formula, symmetry, system, theory, result, measured
scandium mercury aluminum carbide (Sc6HgAlC2), P4/mmm, (001) in-plane biaxial strain of -1.5%, PBEsol, lattice parameter along the a axis 4.394 angstrom; c-axis length 9.053 angstrom; ρ 4.953 g/cm3; avg. NN distance rNN 2.392 angstrom; shortest center-to-vertex distance in the Hg coordination polyhedron 3.107 angstrom; longest Hg–neighbour distance in the first coordination sphere 3.172 angstrom, -
MgCd2Zn2O5, C2/m, -1.5% uniaxial strain along [100], PBE, lattice parameter along the a axis 9.851 angstrom; unit-cell parameter b 4.571 angstrom; c-axis length 7.108 angstrom; ρ 6.633 g/cm3; avg. NN distance rNN 2.134 angstrom; shortest center-to-vertex distance in the Zn coordination polyhedron 2.110 angstrom, -
titanium monosilicide, Cmmm, under uniaxial strain of -1.2% in the [001] direction, PBEsol, lattice parameter along the a axis 3.625 angstrom; unit-cell parameter b 4.148 angstrom; c-axis length 3.745 angstrom; ρ 4.480 g/cm3; avg. NN distance rNN 2.606 angstrom; shortest center-to-vertex distance in the Si coordination polyhedron 2.606 angstrom, "unstrained TiSi (FeB type, Pnma): density 4.34 g/cm³"
barium aluminum silicide (Ba3Al2Si2), Immm, (010) in-plane biaxial strain of +1%, PBEsol, lattice parameter along the a axis 4.302 angstrom; unit-cell parameter b 4.973 angstrom; c-axis length 20.04 angstrom; ρ 4.044 g/cm3; avg. NN distance rNN 2.944 angstrom; shortest center-to-vertex distance in the Si coordination polyhedron 2.542 angstrom, "Ba3Al2Si2 (Immm): a = 4.204, b = 5.081, c = 19.57 Å (diffraction, on the paper's own axes)"
Fe4PtNi3 intermetallic, Cmmm, under uniaxial strain of -1% in the [010] direction, PBE, lattice parameter along the a axis 5.149 angstrom; unit-cell parameter b 7.234 angstrom; c-axis length 5.158 angstrom; ρ 10.28 g/cm3; avg. NN distance rNN 2.524 angstrom; shortest center-to-vertex distance in the Pt coordination polyhedron 2.575 angstrom, -
NbWMo, P3m1, -3% biaxial strain in the (0001) plane, PBEsol, lattice parameter along the a axis 4.349 angstrom; c-axis length 2.866 angstrom; ρ 13.18 g/cm3; avg. NN distance rNN 2.681 angstrom; shortest center-to-vertex distance in the Mo coordination polyhedron 2.680 angstrom; longest Mo–neighbour distance in the first coordination sphere 2.866 angstrom, -
gallium aluminum arsenide (GaAl2As3), Imm2, under uniaxial strain of -1.2% in the [100] direction, PBEsol, lattice parameter along the a axis 3.978 angstrom; unit-cell parameter b 12.07 angstrom; c-axis length 5.712 angstrom; ρ 4.220 g/cm3; avg. NN distance rNN 2.454 angstrom; shortest center-to-vertex distance in the Ga coordination polyhedron 2.458 angstrom, -
tantalum niobium nitride (TaNbN), P4/nmm, under uniaxial strain of +1.6% in the [110] direction, PBEsol, lattice parameter along the a axis 3.143 angstrom; c-axis length 7.870 angstrom; ρ 12.30 g/cm3; avg. NN distance rNN 2.194 angstrom; shortest center-to-vertex distance in the N coordination polyhedron 2.194 angstrom; longest N–neighbour distance in the first coordination sphere 2.261 angstrom, -
hexagonal boron nitride, -, relaxed from P63/mmc, rev-vdW-DF2, lattice parameter along the a axis 2.510 angstrom; c-axis length 6.548 angstrom; ρ 2.307 g/cm3; avg. NN distance rNN 1.449 angstrom; shortest distance between boron and a neighbouring atom 1.449 angstrom, "a = 2.5, c = 6.65 Å (hexagonal), density 2.3 g/cm³ (hexagonal)"
calcium gadolinium mercury oxide (CaGd2HgO5), I4/mcm, -, PBE+U, lattice parameter along the a axis 6.632 angstrom; c-axis length 12.34 angstrom, -
Pb7S4Se3, R-3m, "ordering with R-3m symmetry, 29% of pairs unlike", PBEsol, lattice parameter along the a axis 4.230 angstrom; c-axis length 72.52 angstrom; ρ 8.050 g/cm3; avg. NN distance rNN 2.979 angstrom, -
lanthanum nickel iodide (La2Ni2I), P-6m2, -, PBEsol, lattice parameter along the a axis 4.061 angstrom; c-axis length 8.706 angstrom; ρ 6.973 g/cm3; avg. NN distance rNN 2.817 angstrom; shortest center-to-vertex distance in the I coordination polyhedron 3.437 angstrom; longest I–neighbour distance in the first coordination sphere 3.437 angstrom, "a = 4.139, c = 8.814 Å (296 K, X-ray diffraction)"
Si7Ge3Sn4, Imm2, under uniaxial strain of +1.5% in the [010] direction, r2SCAN, lattice parameter along the a axis 4.073 angstrom; unit-cell parameter b 4.172 angstrom; c-axis length 40.65 angstrom; ρ 4.275 g/cm3; avg. NN distance rNN 2.480 angstrom; shortest center-to-vertex distance in the Ge coordination polyhedron 2.440 angstrom, -
gadolinium copper lead selenide (GdCuPbSe3), Pnma, -, PBE+U, lattice parameter along the a axis 10.79 angstrom; unit-cell parameter b 4.100 angstrom; c-axis length 13.68 angstrom, -
SrZn2Ge2, I4/mmm, +1% biaxial strain in the (001) plane, r2SCAN, lattice parameter along the a axis 4.430 angstrom; c-axis length 10.46 angstrom; ρ 5.885 g/cm3; avg. NN distance rNN 2.725 angstrom; shortest center-to-vertex distance in the Sr coordination polyhedron 3.378 angstrom; longest Sr–neighbour distance in the first coordination sphere 3.426 angstrom, "unstrained SrZn2Ge2 (I4/mmm): a = 4.37, c = 10.61 Å"
Hf3Ge3N8, R3, -, PBEsol, lattice parameter along the a axis 9.975 angstrom; c-axis length 6.423 angstrom; ρ 7.789 g/cm3; avg. NN distance rNN 1.892 angstrom, -
Ti3Co3Ge2Si, P-62m, -1% biaxial strain in the (0001) plane, PBE, lattice parameter along the a axis 6.103 angstrom; c-axis length 3.731 angstrom; ρ 6.813 g/cm3; avg. NN distance rNN 2.447 angstrom; shortest center-to-vertex distance in the Ti coordination polyhedron 2.604 angstrom; longest Ti–neighbour distance in the first coordination sphere 3.148 angstrom, -
wurtzite gallium arsenide, -, (0001) in-plane biaxial strain of +0.75%, PBEsol, lattice parameter along the a axis 4.040 angstrom; c-axis length 6.589 angstrom; ρ 5.157 g/cm3; avg. NN distance rNN 2.473 angstrom; shortest center-to-vertex distance in the Ga coordination polyhedron 2.473 angstrom; longest Ga–neighbour distance in the first coordination sphere 2.474 angstrom, "unstrained GaAs (P63mc): a = 3.989, c = 6.564 Å (powder); unstrained GaAs (zincblende, F-43m): density 5.32 g/cm³ (300 K)"
AgCoV3O8, Cm, -, PBE+U, lattice parameter along the a axis 12.47 angstrom; unit-cell parameter b 3.825 angstrom; c-axis length 6.501 angstrom; cell angle beta (conventional cell) 106.8 °, -
B11 TiAg, P4/nmm, under uniaxial strain of +1.5% in the [001] direction, PBEsol, lattice parameter along the a axis 2.860 angstrom; c-axis length 8.160 angstrom; ρ 7.750 g/cm3; avg. NN distance rNN 2.816 angstrom; shortest center-to-vertex distance in the Ti coordination polyhedron 2.772 angstrom; longest Ti–neighbour distance in the first coordination sphere 2.910 angstrom, unstrained TiAg (P4/nmm): a = 2.903 Å
GdFeAl, Amm2, -, PBE+U, lattice parameter along the a axis 8.785 angstrom; unit-cell parameter b 5.464 angstrom; c-axis length 9.315 angstrom, -
ZrCr6Ga6, Immm, -, PBE, lattice parameter along the a axis 5.027 angstrom; unit-cell parameter b 8.608 angstrom; c-axis length 8.643 angstrom, -
B1 sodium fluoride, -, external pressure of 9 GPa, r2SCAN, lattice parameter along the a axis 4.402 angstrom; ρ 3.269 g/cm3; avg. NN distance rNN 2.201 angstrom; shortest center-to-vertex distance in the F coordination polyhedron 2.201 angstrom; longest F–neighbour distance in the first coordination sphere 2.201 angstrom; ΔV/V0 -11.32 %, "NaF (Fm-3m) at ambient pressure: a = 4.634 Å (powder, X-ray diffraction); NaF (halite type, Fm-3m) at ambient pressure: density 2.799 g/cm³ (X-ray density)"
SnGeSb4Te8, C2/m, (100) in-plane biaxial strain of -0.8%, PBE, lattice parameter along the a axis 26.72 angstrom; unit-cell parameter b 4.276 angstrom; c-axis length 7.600 angstrom; ρ 6.532 g/cm3; avg. NN distance rNN 2.984 angstrom; shortest center-to-vertex distance in the Te coordination polyhedron 2.965 angstrom, -